Compound & Symmetry & System & measured & Theory & Remark & Result \\
\hline
Ge2 Ta1 W1 & #6 & - & - & WC & - & electronic density of states near the Fermi level (within about 0.2 eV) 0.523 states/eV per atom; Fermi velocity averaged over the Fermi surface 5.018 10⁵ m/s \\
C1 O1 Sn4 & #10 & - & - & WC & - & electronic density of states near the Fermi level (within about 0.2 eV) 0.307 states/eV per atom \\
orpiment (As₂S₃) & #14 & - & volume 23.14 Å³/atom (diffraction) & PET-OMat-S+D3(BJ) (machine-learned potential) & - & atomic volume 22.2 A^3/atom \\
Ag1 As1 Ba2 & #166 & - & - & PET-MAD-S 1.6 (machine-learned potential) & - & formation energy per atom -0.87 eV atom⁻¹ \\
In2Si2O7 & C2/m & - & - & DFT (LDA) & - & formation energy per atom -2.55 eV atom⁻¹ \\
MgCdZn2SeS3 & Cm & - & - & DFT-PBEsol & - & atomic volume 22.1 A^3/atom \\
Hf2 S1 Se2 Te1 & #156 & - & - & SCAN+rVV10 & - & formation energy per atom -1.40 eV atom⁻¹ \\
As1 Ga2 N1 & #160 & 12 GPa & - & DFT-r2SCAN & - & atomic volume 15.2 A^3/atom \\
Al2 Ge1 Ir2 & #164 & - & - & DFT-r2SCAN & - & electronic density of states near the Fermi level (within about 0.2 eV) 0.360 states/eV per atom \\
MgLi2SnTe4 & I-4 & at 3 GPa & - & DFT-HSE06 & - & unit-cell edge length a 6.245 Å; lattice parameter c 12.24 Å; D_calc 4.641 g cm⁻³; mean nearest-neighbor separation 2.655 Å; min. Li–1NN distance 2.622 Å; longest Li–X distance (X = first-shell neighbor) 2.673 Å \\
Si7 Sn1 & #38 & - & - & DFT-PBEsol & - & lowest zone-center optical phonon frequency (negative if imaginary) 54.35 cm^-1; orientation-averaged phonon thermal conductivity at room temperature 38.09 W m-1 K-1; mean phonon thermal conductivity κph at room temperature, excluding phonon-isotope scattering 41.41 W m-1 K-1 \\
Co4 Mn3 Pb1 & #139 & - & - & PBEsol+DMFT & - & largest screened d-shell local moment in the paramagnetic phase 3.601 Bohr magnetons; maximum equal-time d-shell moment 3.739 Bohr magnetons \\
Ag1 Al1 Hg1 Te3 & #8 & - & - & DFT-r2SCAN & - & atomic volume 32.3 A^3/atom \\
Be2 F6 Mg1 & #162 & - & - & rMS-RPBEl & - & atomic volume 9.0 A^3/atom \\
Ga3 O6 Sc1 & #148 & - & - & DFT-r2SCAN & - & D_calc 5.532 g cm⁻³; mean nearest-neighbor separation 1.931 Å; unit-cell edge length a 8.520 Å; lattice parameter c 10.03 Å; mean distance d_avg of the 6 nearest atoms from the Ga site 2.039 Å \\
LaY2Sn & P4mm & - & - & MS-PBEl & doubtful: it includes the strain energy of another functional's geometry & formation energy per atom -0.39 eV atom⁻¹ \\
Cr3Si & Fm-3m & +1.6% uniaxial strain along [001], other dimensions held & - & SevenNet-0 (machine-learned potential) & without LO-TO splitting & maximum zone-center phonon frequency (no LO-TO splitting) 313 cm^-1 \\
PdNiAgIn2 & P3m1 & at 4 GPa & - & LAK & - & electronic density of states near the Fermi level (within about 0.2 eV) 0.521 states/eV per atom \\
Hf1 N4 Ti1 Zr2 & #25 & - & - & r2SCAN+SOC & - & electronic density of states near the Fermi level (within about 0.2 eV) 0.358 states/eV per atom \\
In2AlAs2Sb & I-4m2 & at 6 GPa & - & PET-MAD-S 1.6 (machine-learned potential) & - & orientation-averaged phonon thermal conductivity at room temperature 7.443 W m-1 K-1; in-plane (⊥ c) lattice thermal conductivity at room temperature 8.700 W m-1 K-1; mean phonon thermal conductivity κph at room temperature, excluding phonon-isotope scattering 7.461 W m-1 K-1 \\
CaRu2SiP & I4mm & - & - & DFT-r2SCAN & - & phonon-induced electrical resistivity parallel to the basal plane at room temperature 28.34 micro-ohm cm; ρph(300 K) along c 24.45 micro-ohm cm; λe-ph 0.392; electron mean free path λ (300 K) 5.916 nm \\
Al1 Y1 & #221 & - & - & DFT-r2SCAN & - & electronic density of states near the Fermi level (within about 0.2 eV) 0.332 states/eV per atom; Fermi velocity averaged over the Fermi surface 6.035 10⁵ m/s; direction-averaged Drude plasma frequency 3.755 eV; ρ0λ averaged over transport directions 22.96 10⁻¹⁶ Ω m² \\
Ni1 Sc1 Si1 & #189 & - & - & DFT-HSE06 & - & electronic density of states near the Fermi level (within about 0.2 eV) 0.259 states/eV per atom \\
In1 O6 Sb1 Sr2 & #12 & - & In1 O6 Sb1 Sr2 (cubic, Fm-3m): density 6.34 g/cm³ & DFT-HSE06 & - & D_calc 6.325 g cm⁻³; mean nearest-neighbor separation 2.098 Å; unit-cell edge length a 9.888 Å; b 5.725 Å; lattice parameter c 5.772 Å; lattice angle β of the conventional cell 125.3 deg \\